DFT results

Experimentally, MgTe (P63mc) has a volume of 32.42 Å³/atom (diffraction).
Task: estimate the r2SCAN result for MgTe (P4$_2$/mnm, #136).
Answer: volume 35.2 Å³ per atom